c-zirconium(IV) nitride | r2SCAN+rVV10 | enthalpy of formation: -1.8 eV per atom
tetragonal Eu2 Ge2 O1 S6 Zn1 [P-421m] | revPBE+D3 | cell volume per atom: 22 Å³/atom
orthorhombic Ba1 Na1 O9 P3 [P212121], geometry: r2SCAN | CAM-B3LYP | calculated minimum direct band gap: 10.65 eV
Fe4O5 [Cmcm] | HSE06 | spin magnetic moment of Fe: 3.89 μB | spin magnetic moment of O: 0.20 μB
cubic Al1 Ni2 Zr1 [Fm-3m] | PBEsol | cell length a: 6.058 Å [experiment: a = 6.12 Å]
hexagonal B1 In2 O12 P3 [P63/m], geometry: r2SCAN | G0W0 from r2SCAN, plus r2SCAN's shift by spin-orbit coupling | calculated minimum direct band gap: 7.50 eV
half-Heusler TiCoSb [F-43m] | optB86b-vdW | bulk modulus B_0: 150 GPa
double perovskite cesium sodium iron chloride [Fm-3m] | r2SCAN+D4 (remark: in its own antiferromagnetic order) | total magnetic moment per atom: 0.0 μ_B/atom
spinel CoCr2O4 [Fd-3m] | revPBE+D3 (remark: D3 may have made this false) | total magnetic moment per atom: 0.0 μ_B/atom [experiment: saturation moment per atom = 0.0257 μB (spinel, 0 K)]
delta′-LiAl3 | RPBE | cell volume per atom: 17 Å³/atom
CdI2-type titanium dichloride | HSE06 | spin magnetic moment of Ti: 1.53 μB
rock-salt CaS [Fm-3m], on the r2SCAN structure | HSE06 (remark: on the structure from r²SCAN) | ε_∞: 4.44
CaFe4Sb12 [Im-3] | revPBE+D3 | enthalpy of formation: -0.2 eV per atom
scheelite-type PWO | PBE+D3 (remark: D3 may have made this false) | elastic modulus C33: 83.9 GPa | elastic modulus C44: 24.5 GPa | elastic modulus C66: 37.7 GPa
B4C [Cm], on the r2SCAN+D4 structure | r2SCAN (remark: of the electrons alone, at long wavelengths) | refraction index: 2.60 | birefringence δ: 0.0401 [experiment: B4C (R-3m): refractive index = 3.19 (at 18500 nm)]
gamma′-tetrairon nitride | revPBE | enthalpy of formation: 0.0 eV per atom [experiment: formation enthalpy = -10.868 kJ/mol (298 K)]
rhombohedral barium chromate(V) [R-3m] | HSE06+D3 | calculated minimum direct band gap: 2.17 eV
orthorhombic CaCl2 [Pnnm] | revTPSS | enthalpy of formation: -2.5 eV per atom [experiment: formation enthalpy = -795.4 kJ/mol (quoted from a thermochemical compilation)]
rock-salt yttrium monosulfide [Fm-3m] | BEEF-vdW | compressional wave velocity v_p: 5.62 km s⁻¹ | speed of sound (shear): 2.99 km s⁻¹ | θ_Debye: 336 K [experiment: longitudinal speed of sound = 5794 m/s (NaCl type, polycrystal), transverse speed of sound = 3181 m/s (NaCl type, polycrystal), Debye temperature = 358 K (single crystal, calorimetric, low-temperature specific heat)]
trigonal S1 Se1 Zr1 [P3m1] | RPBE (remark: it relaxed far from the starting structure) | enthalpy of formation: -1.4 eV per atom
ZB indium(III) phosphide | PBEsol | enthalpy of formation: -0.2 eV per atom [experiment: formation enthalpy = -88.7 kJ/mol (298 K)]
cubic O8 Te3 Zr1 [Ia-3] | r2SCAN | enthalpy of formation: -1.8 eV per atom
rutile-type zinc difluoride | HSEsol | enthalpy of formation: -2.5 eV per atom [experiment: formation enthalpy = -764 kJ/mol (tetragonal)]
tetragonal pentavanadium trisilicide [I4/mcm] | revPBE+D3 | enthalpy of formation: -0.7 eV per atom [experiment: formation enthalpy = -395 kJ/mol]